{"compound": "triclinic C5H6N2O4", "space_group": "#2", "method": "HSE06+D3", "average volume per atom [Å³ per atom]": 9, "experiment": "volume = 9.88 Å³/atom (293 K, diffraction)"}
{"compound": "orthorhombic TiNbMo14", "space_group": "#65", "method": "MACE-MPA-0 (machine-learned potential)", "average volume per atom [Å³ per atom]": 16}
{"compound": "monoclinic ZrSe3", "space_group": "#11", "system": "+1% equibiaxial strain in (001)", "method": "r2SCAN+D3(BJ)", "average volume per atom [Å³ per atom]": 24, "experiment": "unstrained ZrSe3 (P21/m): volume = 23.89 Å³/atom (diffraction)"}
{"compound": "hexagonal Sr2NiCu", "space_group": "#194", "method": "r2SCAN+rVV10", "average volume per atom [Å³ per atom]": 29}
{"compound": "monoclinic CuAg2Sn4", "space_group": "#12", "method": "hybrid DFT (HSE06)", "average volume per atom [Å³ per atom]": 22}
{"compound": "trigonal Al3B3P4As2", "space_group": "#156", "method": "hybrid DFT (HSE06)", "average volume per atom [Å³ per atom]": 17}
{"compound": "tetragonal ordered Cs1.5Rb0.5S", "space_group": "#115", "method": "DFT (LDA)", "average volume per atom [Å³ per atom]": 40}
{"compound": "Sc5RhPd4", "space_group": "P4/mmm", "system": "+2% biaxial strain in the (100) plane", "method": "DFT-PBEsol", "average volume per atom [Å³ per atom]": 18}